Calculated properties

According to PET-OMAD-S (machine-learned potential), K4AuI2Cl (Cmmm) has an average volume per atom of 38.7 Å3/atom.
At the HSE06 hybrid DFT level, PtCuSc3 (P2/m, no. 10) shows an average volume per atom of 20.3 Å3/atom.
According to rev-vdW-DF2, Sn2ZrS2Se4 (Cm, no. 8) (under 1 GPa) has an average volume per atom of 24.4 Å3/atom.
According to MACE-MPA-0 (machine-learned potential), AuRuCa2O6 (R3, no. 146) has an average volume per atom of 13.2 Å3/atom.
According to vdW-DF-cx, UPdCu4 (F-43m) has an average volume per atom of 14.0 Å3/atom.
At the DFT (PBEsol) level, GaAl2Pd3Zr3 (Amm2, no. 38) (ordered Amm2 structure with 33% unlike-atom pairs) shows an average volume per atom of 17.3 Å3/atom.
At the PET-MAD-S 1.6 (machine-learned potential) level, Zn2Nb3 (I4/mmm, no. 139) shows an average volume per atom of 16.8 Å3/atom.
At the HSE06 hybrid DFT level, AlScLa2O6 (I4/m, no. 87) shows an average volume per atom of 11.9 Å3/atom.
According to PET-OMat-S (machine-learned potential), NiFeNd2O6 (P4/mmm, no. 123) has an average volume per atom of 11.5 Å3/atom.
According to r2SCAN meta-GGA, CdZn3Se3Te (R3m) has an average volume per atom of 25.6 Å3/atom.
As measured, unstrained Cr3B4 (Immm) has a volume of 8.20 Å³/atom (diffraction). At the r2SCAN meta-GGA level, Cr3B4 (Immm, no. 71) (-1.6% [001] uniaxial strain) shows an average volume per atom of 7.8 Å3/atom.
At the r2SCAN+rVV10 level, Fe5ZrNb4 (P4/mmm, no. 123) (under 6 GPa) shows an average volume per atom of 14.3 Å3/atom.